First-principles data

AlZn2Ni3 (P4/mmm); PBE; E_f -0.4 eV/atom
TiBF (Cmcm); PBE; B_0 175 GPa
AlScO3 (R-3); r²SCAN; E_f -3.5 eV/atom
Al2RbCsF8 (P4/mmm); r²SCAN; calculated density 4.00 g/cm^3; E_compound − E_competing phases 44 meV atom⁻¹; cohesive energy (E_coh) 4.91 eV/atom
LaNi2Al3 (Cmcm); r²SCAN; net magnetic moment μ 0.0 μB/atom
Ga4Ta2Hf3 (P63/mcm); r²SCAN; cell volume per atom 18 Å³/atom
TlLuCo2O6 (Pmc21); r²SCAN; E_f -1.8 eV/atom
TaPbSe2 (P-6m2); r²SCAN; cell volume per atom 23 Å³/atom; vs measured: volume 23.96 Å³/atom (diffraction)
Fe3Ga3O12B2 (P21/m); r²SCAN; net magnetic moment μ 0.0 μB/atom
CoMgH3 (Pm-3m); r2SCAN linear response, Monte Carlo; antiferromagnetic ordering temperature T_N from linear-response exchange parameters 967 K
PbNaF3 (R3c), compare: mixture; LDA; LDA equilibrium volume 14.80 Å³/atom; energy of formation ΔE_f (DFT-LDA) -2.634 eV/atom
TlAuNa2 (Pnma), nonmagnetic calculation; r²SCAN; E_f -0.3 eV/atom
BaRbI3 (Pnma); r²SCAN; E_f -1.9 eV/atom
Tc3Ba3As2O12 (P31m); r²SCAN; E_f -2.0 eV/atom
CoCuKS3 (Cmcm); PBE; calculated density 3.69 g/cm^3; E_compound − E_competing phases 153 meV atom⁻¹; cohesive energy (E_coh) 3.55 eV/atom; DOS at the Fermi level 0.66 per eV per atom
TaHg2AsO6 (P312); r²SCAN; calculated band gap 1.9 eV
Ca4SeS3 (Pm-3m); r2SCAN+rVV10; calculated density 2.95 g/cm^3; E_compound − E_competing phases 13 meV atom⁻¹; cohesive energy (E_coh) 5.03 eV/atom
BaCdO2 (Pnma); r2SCANh; cell volume per atom 17 Å³/atom; vs measured: volume 16.86 Å³/atom (diffraction)
Al2Pt2Eu (I4/mmm); r²SCAN; largest local moment 6.76 μB; magnetic polarization J 0.00 T; magnitude of the spin polarisation P at the Fermi energy 0.0 %; ferromagnetic stabilization energy relative to the lowest competing magnetic order -21 meV per magnetic atom
AuPt4Ba (P-6m2); r²SCAN; net magnetic moment μ 0.0 μB/atom
LiMgCN5 (P2/m); r2SCAN+rVV10; net magnetic moment μ 0.0 μB/atom
NiFe3Sb4 (P63/mmc); r²SCAN; E_f 0.0 eV/atom
CsNaP2S6 (C2); HSE06; calculated smallest direct gap 3.74 eV
La2CI2 (P-3m1); PBE; net magnetic moment μ 0.0 μB/atom